Computed values

At the TPSS level, α-Na₂MgPb shows an atomic volume of 29.3 Å^3/atom. Measurements on Na2MgPb (P63/mmc) find a volume of 28.75 Å³/atom (293 K, diffraction). At the PET-OMAD-S+D3(BJ) (machine-learned potential) level, ordered Hf₀.₅Zr₀.₅O₂ (Pmmn, no. 59) ((001)-plane biaxial strain: -2%) shows an atomic volume of 10.4 Å^3/atom. According to r2SCAN+D3(BJ), body-centered cubic Mg has an atomic volume of 21.9 Å^3/atom. In experiments on Mg (P63/mmc), the volume is 23.24 Å³/atom (diffraction). According to PET-OMat-S (machine-learned potential), La₃Ti₂CoO₉ (P4/mmm, no. 123) (at a pressure of 16 GPa) has an atomic volume of 11.3 Å^3/atom. According to r2SCAN, ZrTaTi₆Si₈ (Pmm2, no. 25) (at a pressure of 4 GPa) has an atomic volume of 14.6 Å^3/atom. According to PET-OMAD-S (machine-learned potential), ordered CdS₀.₅Se₀.₅ (P3m1, no. 156) (uniaxial [0001] strain of +0.75%) has an atomic volume of 26.5 Å^3/atom. At the SevenNet-l3i5 (machine-learned potential) level, Ti3GeO8 (Immm) shows an atomic volume of 10.5 Å^3/atom. At the rigid-ion Morse (force field) level, ordered Ba₀.₅Ca₀.₅ZrO₃ (I-42m, no. 121) shows an atomic volume of 14.0 Å^3/atom. At the PET-OMat-S (machine-learned potential) level, TaNbCN (R3m) shows an atomic volume of 11.2 Å^3/atom. At the PBEsol level, Mg5ZnO6 (Cmmm) (at 8 GPa) shows an atomic volume of 9.0 Å^3/atom. At the PET-OMat-S (machine-learned potential) level, ordered Zr₀.₅Ti₀.₅S₂ (P4/nbm, no. 125) (initial Pban structure) shows an atomic volume of 19.8 Å^3/atom. According to PBE, LaReFeSi2 (Imma) has an atomic volume of 17.4 Å^3/atom.